| compound | theory | bulk modulus [GPa] | lab value |
|---|---|---|---|
| rock-salt NbN | r2SCAN | 326 | bulk modulus = 348 GPa |